DFT results

CaSeO3 in P2_1/c, #14; GGA-PBEsol; calculated band gap 4.2 eV
Ca4Pd3Zn in Pmm2, on the lattice of Ca4Cu3Zn; GGA-PBEsol; density of states N(E) averaged over approximately E_F ± 0.2 eV 0.474 states/eV per atom
Sc2YAs3 in I4/mmm, #139; vdW-DF-cx; density of states N(E) averaged over approximately E_F ± 0.2 eV 0.122 states/eV per atom
Ta2Ba3NaO9 in P-3m1, #164, shear strain of +5.4% between the [1-100] and [11-20] directions; r²SCAN; density of states N(E) averaged over approximately E_F ± 0.4 eV 0.637 states/eV per atom; E(ε) − E(0) 8.263 meV/atom; tangential stress 3.366 GPa
ordered Sr0.25Ca0.75Ni in P3m1, #156; HISS; magnetic moment per atom 0.1 μB/atom
PdBaPO6 in P312, #149; HSE; calculated band gap 0.0 eV
ordered Cs0.5Na0.5Br in P4/nmm, #129; optB88-vdW; m_h* (harmonic average over directions) 1.329 m₀
NiTa2 in I4/mmm, #139; GGA-PBEsol; cell volume per atom 15 Å³/atom [measured: NiTa2 (I4/mcm): volume 15.55 Å³/atom (diffraction)]
In4NiPd2 in R-3m, #166; HSEsol; density of states N(E) averaged over approximately E_F ± 0.2 eV 0.391 states/eV per atom
W5Ge3 in I4/mcm, -1% biaxial strain in the (001) plane; GGA-PBEsol; density of states N(E) averaged over approximately E_F ± 0.4 eV 0.631 states/eV per atom; E(ε) − E(0) 4.694 meV/atom; mean biaxial stress (tension positive) -4.697 GPa
CdSc2SnO6 in R3; HSE06+BSE; reflectance (589 nm) 14.22 %; index of refraction at 589 nm 2.211
MnLa2CdO6 in R3, #146, R3-ordered, unlike-pair fraction 43%; r²SCAN; magnetic moment per atom 0.3 μB/atom